We ran r2SCAN on Hg5 Mg1 S2 Te4 in P3m1 and found that its mean atomic volume is 32.0 Å³ per atom.
When Cd1 S1 in R3m is calculated with SOGGA, the mean atomic volume is 24.6 Å³ per atom. Experimentally, Cd1 S1 (F-43m) has a volume of 24.81 Å³/atom (diffraction).